Simulation summary

Task: estimate the r2SCAN result for TlSb4F13 in I-4, no. 82.
Answer: cell volume per atom 16.7 Å³ per atom
Experiment gives TlSb4F13 (I-4) a volume of 16.99 Å³/atom (295 K, diffraction).